According to PET-MAD-S 1.6 (machine-learned potential), Zr3Si3N8 (Pm) has a highest zone-center phonon frequency of the computed cell of 1027 cm⁻¹.

At the GGA-PBE level, a (110)-oriented SiCO$_{4}$ surface (C222$_{1}$) (d$_{slab}$ = 13.3 Å) shows an electron affinity χ of 5.62 eV.

According to GGA-PBEsol, a neutral O vacancy (next to 3 Al) in Al4SiO8 (C2/m) (26-atom cell) has a mean outward displacement of first-shell atoms from the defect site of -0.054 angstrom and a greatest distance moved by any host atom of 0.156 angstrom.

According to DFT-LDA, the (101) surface of CoNiSi4 (P4/mmm) (9.2 Å film) has a N(E) within ~0.2 eV of E$_{F}$ of 0.232 states/eV per atom.

At the PET-MAD-S 1.6 (machine-learned potential) level, Cd2MgZnS3Te (Pm) shows an atomic volume of 25.4 Å^3/atom.

According to r²SCAN, a neutral O vacancy (next to 3 Ga and 1 Sc) in Sc$_{2}$Ga$_{2}$SiO$_{8}$ (C2/m) (39-atom host supercell, chemical potentials taken from the elemental phases) (remark: doubtful: it includes the strain energy of another functional's geometry) has a ΔE$_{f}$ of 5.28 eV.

At the PET-OMAD-S (machine-learned potential) level, Sr$_{2}$Cl$_{3}$I (P$\bar{6}$m2) shows an atomic volume of 42.0 Å^3/atom.

According to LDA (VWN), zircon DyVO$_{4}$ has a N(E) within ~0.4 eV of E$_{F}$ of 1.385 states/eV per atom, a spin polarisation in the vicinity of the Fermi level of -100 % and a largest local magnetic moment (spin contribution) of 4.887 Bohr magnetons. Experiment gives it an ordered moment of 9 μB (for Dy, 1.85 K).

According to GGA-PBEsol, Ti$_{3}$CN$_{2}$ (P$\bar{3}$m1) has an atomic volume of 9.5 Å^3/atom.

According to MACE-MPA-0 (machine-learned potential), AgAuCd$_{2}$Sb$_{2}$ (R3m) has a lowest optical-branch frequency at the BZ center (negative for an imaginary mode) of 20.61 cm⁻¹.

According to PET-OMat-S (machine-learned potential), zinc-blende GaP has an atomic volume of 20.9 Å^3/atom. In the lab, it shows a volume of 20.24 Å³/atom (diffraction).

According to DFT-LDA, Na$_{2}$Se$_{3}$ (Cmc2$_{1}$) has an atomic volume of 22.8 Å^3/atom.

At the GGA-PBEsol level, α-Al$_{2}$O$_{3}$ (R$\bar{3}$c) shows an atomic volume of 8.6 Å^3/atom. When it is measured, the volume is 8.48 Å³/atom (diffraction).

According to GGA-PBEsol, Be$_{5}$Cd (R32) has a crystal density of 4.253 g/cm^3, a mean distance to the closest neighbouring atom of 2.332 angstrom, a unit-cell parameter a of 4.307 angstrom, a c-axis length of 11.48 angstrom, a mean bond length at the Be site for 12-fold coordination of 2.438 angstrom and a mean bond length at the Cd site for 12-fold coordination of 2.458 angstrom.

At the PBE+D3(BJ) level, a (11$\bar{2}$0)-oriented film of GaAlPSb (film thickness ~8 Å, plane indexed on the ordered lattice, Bi replacing the outermost Sb atoms) shows a valence band maximum below the vacuum level of 4.76 eV.

According to PET-OMAD-S (machine-learned potential), a Pb atom occupying an In lattice site in Heusler LuAu$_{2}$In (1 out of 8) has an energy of substitution of 0.52 eV.